Calculated properties

r²SCAN run on NbHfSrBaO₆ (space group F4̄3m) finished: N(E) within ~0.2 eV of EF = 0.225 states/eV per atom
PBE+SOC run on WRuCN (space group P6̄m2), under 12 GPa pressure finished: N(E) within ~0.2 eV of EF = 0.640 states/eV per atom
PBE+D4 run on wurtzite cadmium(II) selenide (space group P6₃mc) (remark: without LO-TO splitting) finished: highest optical phonon frequency at Γ = 185 cm^-1
GGA-PBE run on Zn₁₆Fe₇Zr₆ (space group Fm3̄m) finished: cell volume per atom = 15.4 Å³ per atom
GGA-PBE run on SnGe₄SeTe₄ (space group Cm), (010) biaxial strain, ε = +1% finished: hole effective mass (harmonic mean over directions) = 0.231 m_e
HSE06@PBE run on SnSSe, 2D form, +2.4% uniaxial strain along the shortest lattice vector, other dimensions fixed (remark: doubtful) finished: conduction band minimum below the vacuum level = 5.35 eV
PET-OMAD-S (machine-learned potential) run on Mg2HgSe2S (space group Cmc21) (remark: without LO-TO splitting) finished: highest optical phonon frequency at Γ = 338 cm^-1
PBE+D3(BJ) run on VWS₄ (space group P3̄m1) finished: cell volume per atom = 16.9 Å³ per atom
rev-vdW-DF2 run on cubic CsGeCl3 (space group Pm-3m) finished: cell volume per atom = 29.7 Å³ per atom
PBE+D3(BJ) run on Sn2SSe3 (space group P-3m1), -1.5% biaxial strain in the (0001) plane finished: conduction-band effective mass = 0.30 m_e
PET-OMat-S (machine-learned potential) run on AlInSc₃N₅ (space group R3m), +1% uniaxial deformation along [11̄00] finished: cell volume per atom = 11.3 Å³ per atom
PET-OMAD-S+D3(BJ) (machine-learned potential) run on 2H-WSe2 (space group P63/mmc), +3% biaxial strain in the (0001) plane finished: cell volume per atom = 19.7 Å³ per atom; vs experimental value: unstrained WSe2 (P63/mmc): volume = 20.15 Å³/atom (diffraction)
DFT-LDA run on Pb₃S₂Se (space group C2/m), [001], [010] shear strain component = +4.5% (remark: doubtful: the gap is so narrow that the bands may be crossed or inverted) finished: calculated lowest direct bandgap = 0.263 eV
r²SCAN run on Tl₄C₃ (space group R3̄m) finished: N(E) within ~0.2 eV of EF = 0.160 states/eV per atom
rev-vdW-DF2 run on Sn₂SSe (space group Pmn2₁) finished: lattice parameter a = 4.111 Å, b-axis lattice constant = 11.52 Å, c-axis lattice parameter = 4.414 Å, ρ_calc = 5.534 g/cc, average nearest-neighbor distance = 2.713 Å, shortest Sn–neighbor distance in the first coordination shell = 2.639 Å
GGA-PBE run on AlInSc₄N₆ (space group C2/m), [001] axis strained by +2%, remaining dimensions unchanged finished: lowest zone-center optical phonon frequency (negative if imaginary) = 125.0 cm^-1